Calculated properties

[PBE] AlAs₂Ga₂N in I-4m2, #119: unit cell dimension a = 3.789 Å, c = 15.99 Å, theoretical density = 4.779 g/cc, average distance from each atom to its closest neighbor = 2.275 Å
[PBE] Mn₃O₈Ru in Pm, #6, +1.6% uniaxial strain along [100] (remark: not the ground state; doubtful): first-shell Ru bond distance (max.) = 2.016 Å, mean transverse normal strain = -0.529 %
[PBE] lanthanum scandate (LaScO₃) in C2/m, #12, at 6 GPa: unit cell dimension a = 13.02 Å, lattice parameter b = 3.740 Å, c = 6.273 Å, theoretical density = 5.627 g/cc, average distance from each atom to its closest neighbor = 2.157 Å, shortest O nearest-neighbour distance = 1.965 Å [experiment: LaScO3 (perovskite, Pnma) at ambient pressure: density 5.786 g/cm³ (from unit-cell volume)]
[PBEsol] AlIn₂N₂Sb in P3m1, #156: formation energy = -0.19 eV per atom
[PET-OMat-S (machine-learned potential)] MnIn2TiO6 in P-6m2: G_VRH = 47.50 GPa, VRH-averaged elastic modulus E = 124.1 GPa, elastic constant C11 = 215.0 GPa, elastic constant C12 = 140.1 GPa, elastic constant C13 = 67.96 GPa, elastic constant C33 = 101.1 GPa
[PBEsol] Co₂Ni in P-3m1, #164: density of electronic states g(E) within roughly 0.2 eV on either side of the Fermi level = 0.930 states/eV per atom, mean magnitude of the group velocity on the Fermi surface = 3.391 10⁵ m/s, spin polarization near the Fermi level = -67.60 %, maximum atom-resolved spin moment = 1.693 μB
[LDA] Al₈EuSc in C2/m, #12, -1.5% uniaxial strain along [010]: density of electronic states g(E) within roughly 0.2 eV on either side of the Fermi level = 0.529 states/eV per atom, spin polarization near the Fermi level = 15.45 %, maximum atom-resolved spin moment = 6.514 μB, ΔE vs. the undeformed cell = 0.667 meV atom⁻¹, σ_uniaxial (tensile > 0) = -0.724 GPa
[LDA] ordered In₀.₅Al₀.₅O in I4mm, #107, at 8 GPa: average volume per atom = 13.9 Å^3/atom
[MACE-MPA-0 (machine-learned potential)] B₂CoNi₂Pt in Fmm2, #42: G_VRH = 63.39 GPa, VRH-averaged elastic modulus E = 175.8 GPa, VRH Poisson's ratio = 0.387, longitudinal sound speed in the polycrystalline material = 5.544 km/s, polycrystalline shear wave velocity = 2.381 km/s, θ_D from elastic constants = 375.2 K
[vdW-DF-C09] germanium monosulfide (GeS) in R3m, #160: formation energy = -0.55 eV per atom [experiment: GeS (Pnma): formation enthalpy -69 kJ/mol (298 K)]
[r2SCAN] Mg₂O₃Zn in P-3m1, #164: hole eff. mass (directional harmonic avg.) = 1.112 m_0
[PBE] ordered Cd₀.₅Zn₀.₅S₀.₅Se₀.₅ in P3m1, #156, -1% biaxial strain in the (0001) plane: unit cell dimension a = 4.044 Å, c = 6.865 Å, theoretical density = 4.933 g/cc, average distance from each atom to its closest neighbor = 2.472 Å, shortest Zn nearest-neighbour distance = 2.436 Å, first-shell Zn bond distance (max.) = 2.472 Å
[PBE] LiCaAlF6 in P-31c, -1% biaxial strain in the (0001) plane: ΔE vs. the undeformed cell = 1.139 meV atom⁻¹, average in-plane stress (tensile positive) = -1.128 GPa
[PBEsol] AlBi₂O₆Ti in Amm2, #38, +2% uniaxial strain along [010]: first-shell O bond distance (max.) = 2.256 Å, mean transverse normal strain = -0.527 %
[SCAN] cubic SrSnO3 in Pm-3m: average volume per atom = 13.4 Å^3/atom [experiment: SrSnO3 (Pnma): volume 13.13 Å³/atom (diffraction)]
[LDA (VWN)] BiBrZn₂ in R3m, #160 (remark: doubtful): mean magnitude of the group velocity on the Fermi surface = 3.708 10⁵ m/s
[r2SCAN] HfO₅W in Pmn2₁, #31 (remark: doubtful: it includes the strain energy of another functional's geometry): formation energy = -2.86 eV per atom
[GFN1-xTB (tight binding)] ordered AlP₀.₇₅As₀.₂₅ in I-42m, #121 (remark: without LO-TO splitting): maximum zone-center phonon frequency (no LO-TO splitting) = 392 cm-1
[rev-vdW-DF2] Pt4Se7Te in Cm: average volume per atom = 21.2 Å^3/atom
[PBE] Ni3Fe in C2/m, +1% biaxial strain in the (001) plane: first-shell Fe bond distance (max.) = 2.534 Å, perpendicular strain ε_⊥ along the (001) normal = -0.986 %
[MACE-MPA-0 (machine-learned potential)] Hf2Zr2C3N in R3m, +3% uniaxial strain along [0001]: average volume per atom = 12.8 Å^3/atom
[PBEsol] Mn3CuAs2 in P4mm, +2.4% uniaxial strain along [110]: total magnetic moment per atom = 1.11 μB per atom
[PET-OMat-S+D3(BJ) (machine-learned potential)] Sc2O3 in R3m, +1% uniaxial strain along [1-100]: ΔE vs. the undeformed cell = 0.531 meV atom⁻¹, σ_uniaxial (tensile > 0) = 1.363 GPa
[PBE] Mn₅Si₃ in P6₃/mcm, #193, +3% biaxial strain in the (0001) plane, other dimensions held: density of electronic states g(E) within roughly 0.4 eV on either side of the Fermi level = 1.332 states/eV per atom, ΔE vs. the undeformed cell = 34.19 meV atom⁻¹, average in-plane stress (tensile positive) = 15.00 GPa